Calculated properties

W$_{3}$ZrSe$_{8}$ [No. 25], -1% uniaxial strain along [001] by PBE+D3(BJ) → volume per atom 20.6 Å³ per atom
PdPt [P-3m1] by EAM (force field) → volume per atom 14.9 Å³ per atom
MgZnSn$_{2}$O$_{6}$ [No. 146], +1.2% biaxial strain in the (0001) plane by GGA-PBEsol → volume per atom 11.6 Å³ per atom
NiTaN2 [P-6m2] by GGA-PBE → volume per atom 10.3 Å³ per atom
WMoAl$_{10}$ [No. 149], -1% uniaxial strain along [11-20] by MACE-MPA-0 (machine-learned potential) → volume per atom 15.1 Å³ per atom
Cd$_{3}$MgZn$_{2}$O$_{6}$ [No. 157] by MACE-MPA-0 (machine-learned potential) → volume per atom 14.6 Å³ per atom
V$_{2}$RuFe [No. 123], +0.8% biaxial strain in the (100) plane by CHGNet 0.3.0 (machine-learned potential) → volume per atom 12.8 Å³ per atom
Cs$_{2}$Sn$_{2}$Cl$_{3}$Br$_{3}$ [No. 25], +2.4% biaxial strain in the (001) plane by PET-OMAD-S (machine-learned potential) → volume per atom 36.7 Å³ per atom
Pb2LaNbO6 [C2/m] by GGA-PBE → volume per atom 15.9 Å³ per atom
ScCu$_{2}$ [No. 139], +1.6% biaxial strain in the (001) plane by r²SCAN → volume per atom 15.1 Å³ per atom
WTiO$_{4}$ [No. 119] by PET-OMAD-S (machine-learned potential) → volume per atom 10.9 Å³ per atom
TiSi3C4 [P3m1] by GGA-PBE → volume per atom 11.1 Å³ per atom
Zr$_{4}$CoSi [No. 124] by GGA-PBE → volume per atom 19.0 Å³ per atom
SnSiO$_{4}$ [No. 3], -1% uniaxial strain along [010] by GGA-PBEsol → volume per atom 13.9 Å³ per atom
SnO$_{2}$ [No. 92], at 6 GPa by rigid-ion Morse (force field) → volume per atom 11.7 Å³ per atom [experiment: SnO2 (P42/mnm) at ambient pressure: volume = 11.92 Å³/atom (diffraction)]
RuCo4Si10 [C2/m], at 2 GPa by PET-OMat-S (machine-learned potential) → volume per atom 13.0 Å³ per atom
MgSnO$_{2}$ [No. 129] by r2SCAN+D3(BJ)-ATM → volume per atom 14.5 Å³ per atom
C15 SrAl$_{2}$ by PW91 → volume per atom 23.7 Å³ per atom
CaCdPd$_{5}$Zn$_{5}$ [No. 156] by MACE-MPA-0 (machine-learned potential) → volume per atom 18.0 Å³ per atom
WRuSi [No. 189] by PET-OMat-S (machine-learned potential) → volume per atom 14.2 Å³ per atom
FePtNi$_{3}$ [No. 107] by GGA-PBE → volume per atom 12.2 Å³ per atom
B$_{2}$NP [No. 115] by MACE-MPA-0 (machine-learned potential) (remark: doubtful: it relaxed to a cell whose proportions differ from the given one's by over 8%) → volume per atom 8.8 Å³ per atom
MoSSe [No. 164] by GFN1-xTB (tight binding) (remark: doubtful: it relaxed to a cell whose proportions differ from the given one's by over 8%) → volume per atom 19.1 Å³ per atom
LiInTe$_{2}$ [No. 156] by PW91 → volume per atom 33.9 Å³ per atom
Ru$_{4}$GeSi$_{3}$ [No. 146] by PET-OMAD-S (machine-learned potential) → volume per atom 13.2 Å³ per atom
GeSiCSn [No. 156] by PET-OMat-S (machine-learned potential) → volume per atom 19.0 Å³ per atom
CsAgO [No. 139], started as I4/mmm by GGA-PBE → volume per atom 28.5 Å³ per atom [experiment: volume = 26.96 Å³/atom (diffraction)]
LaPt$_{5}$ [No. 191], +1.5% biaxial strain in the (0001) plane by GGA-PBEsol → volume per atom 18.7 Å³ per atom [experiment: unstrained LaPt5 (P6/mmm): volume = 18.42 Å³/atom (diffraction)]
MoSiC2 [P3m1] by PET-OMat-S (machine-learned potential) → volume per atom 11.6 Å³ per atom
Mg$_{3}$Cd$_{5}$O$_{8}$ [No. 6] by GGA-PBE → volume per atom 15.0 Å³ per atom
HfSSe [No. 156] by PBE+D3(BJ) → volume per atom 22.9 Å³ per atom
CrB-type HfAl, at 15 GPa by r²SCAN → volume per atom 17.0 Å³ per atom